According to r2SCAN+D3(BJ), C₄H₁₂CdI₂N₄Se₄ (Fdd2) has a hole conductivity effective mass (directional harmonic mean) of 2.097 m_e.
At the HSE level, CaMgSn2Al (I-4m2) shows a calculated VBM–CBM gap of 0.00 eV.
At the r2SCAN+D3(BJ) level, Pt₅SSe₈Te (P3m1) shows an a-axis lattice constant of 3.745 angstrom, a c of 26.00 angstrom, a volumetric mass density of 9.292 g cm⁻³, a mean nearest-neighbour distance of 2.517 angstrom, a shortest Pt–X distance (X in the first shell) of 2.448 angstrom and a longest Pt bond length in the first coordination shell of 2.620 angstrom.
According to DFT-LDA, zinc-blende TaN (F-43m) has a formation enthalpy of -1.06 eV per atom. In experiments on TaN (phase not stated), the formation enthalpy is -58.2 kcal/mol (298 K).
According to GGA-PBEsol, ScTe (P63/mmc) has a formation enthalpy of -1.22 eV per atom.
At the PET-OMAD-S (machine-learned potential) level, ZnMgSe2 (P1) shows a bulk elastic modulus of 53 GPa.
At the PET-OMat-S (machine-learned potential) level, MgZnSi (magnesium zinc silicide) (P6₃/mmc) shows a mean atomic volume of 18.0 Å3/atom.
According to SCAN+rVV10, SrN₆ (strontium nitride) (Fddd) has a calculated VBM–CBM gap of 4.07 eV.
At the HSE level, AgCl₆FrKLu (F-43m) shows a calculated smallest direct gap of 5.552 eV and an optical transition energy (median) of 10.75 eV.
According to r2SCANh, Sr₃Ca₅Ni₂S₁₂ (strontium calcium nickel sulfide) (R32) has a calculated VBM–CBM gap of 1.04 eV.
According to LDA+U, Ta2VO6 (P42/mnm) (+2% biaxial strain in the (100) plane) (remark: not the ground state) has a highest spin magnetic moment among all atomic sites of 2.545 μ_B.
According to PBEsol+D3(BJ), Na₂SrSe₂ (sodium strontium selenide) (P-3m1) (+1% biaxial strain in the (11-20) plane) has a hole conductivity effective mass (directional harmonic mean) of 0.620 m_e, a strain energy E_s of 0.994 meV per atom and a mean biaxial stress (tension positive) of 0.664 GPa.
According to PET-OMat-S (machine-learned potential), yttrium ruthenate (Y₂Ru₂O₇) (Fd-3m) (-1.5% uniaxial strain along [001]) has a mean atomic volume of 12.0 Å3/atom.
At the MACE-MPA-0 (machine-learned potential) level, LaSb2 (P4/nmm) shows a formation enthalpy of -0.80 eV per atom. Measurements on LaSb2 (Cmce) find a formation enthalpy of -276 kJ/mol (300 K, direct-reaction isoperibol calorimetry).
At the OFR2 level, LaAlO (P4/nmm) (+1% biaxial strain in the (001) plane) shows a mean atomic volume of 22.3 Å3/atom.
At the HSE level, Ni6AgAu (P4/mmm) (spins ferromagnetic) (remark: doubtful: the cell isn't fully relaxed) shows a total magnetic moment per atom of 0.66 μ_B/atom.
According to rVV10, C₃H₂₀N₄O₁₀ (Fmm2) (at 4 GPa) has an average electron effective mass of 0.64 m_e.
According to GGA-PBEsol, the Sc-Co-Cu compound Sc₃CoCu₂ (P4/mmm) (remark: doubtful) has a near-E_F spin polarization of 6.44 %.
At the GGA-PBEsol level, InAlTe₂ (indium aluminum telluride) (R3m) shows a formation enthalpy of -0.29 eV per atom.
At the r²SCAN level, Cs2SiCl5Br (I4mm) shows a volumetric mass density of 3.289 g cm⁻³, a mean nearest-neighbour distance of 2.571 angstrom, an a-axis lattice constant of 7.373 angstrom, a c of 10.24 angstrom and an average Si-site bond length (6 nearest neighbors) of 2.263 angstrom.
At the PBEsol+D3 level, C₂₀H₁₀N₂ (P-1) (at 6 GPa) shows a calculated smallest direct gap of 0.359 eV.
At the GGA-PBEsol level, the Ir-Pt-Cu-Al compound Ir₃PtCu₂Al₁₀ (Amm2) shows a mean atomic volume of 14.0 Å3/atom.
At the r²SCAN level, a 2D sheet of HfSn₂S₆ (hafnium tin sulfide) (+2.4% biaxial strain in its plane) shows a mean nearest-neighbour distance of 2.578 angstrom, a vertical height h between the lowest and highest atoms of 2.849 angstrom, a shortest Sn–X distance (X in the first shell) of 2.585 angstrom and a longest Sn bond length in the first coordination shell of 2.617 angstrom.
At the GGA-PBEsol level, Cd3HgSeS3 (Imm2) shows a mean atomic volume of 25.8 Å3/atom.
At the r2SCAN+D3(BJ) level, C₂Cl₄N₃P (Cmcm) (-3% uniaxial strain along [001]) (remark: doubtful) shows an average electron effective mass of 3.49 m_e.
According to GGA-PBEsol, CdHgZn₂Te₄ (cadmium mercury zinc telluride) (Pm) (+1.2% biaxial strain in the (001) plane) has a calculated VBM–CBM gap of 0.24 eV.
According to HSEsol, YCr₂AlO₆ (yttrium chromium aluminum oxide) (R3) has a total magnetic moment per atom of 0.60 μ_B/atom.
At the r²SCAN level, Cl₄FFeK₂ (P4/mmm) (remark: not the ground state) shows a formation enthalpy of -1.95 eV per atom.
At the GGA-PBEsol level, Ca₂OS (Pmmn) shows a mean atomic volume of 18.7 Å3/atom.
At the MACE-MPA-0 (machine-learned potential) level, AsInSTe₂ (Imm2) shows a formation enthalpy of -0.05 eV per atom.
According to GGA-PBEsol, aluminium monosulfide (AlS) (Pnnm) has a volumetric mass density of 2.171 g cm⁻³, a mean nearest-neighbour distance of 2.298 angstrom, an a-axis lattice constant of 5.380 angstrom, a cell parameter along the b axis of 9.328 angstrom, a c of 3.599 angstrom and an average Al-site bond length (4 nearest neighbors) of 2.376 angstrom.
According to GGA-PBEsol, AlPO4 (P6422) (+2% biaxial strain in the (0001) plane, other dimensions held) has a calculated VBM–CBM gap of 5.29 eV. Experiment gives unstrained AlPO4 (phase not stated) an optical gap of 8.1 eV.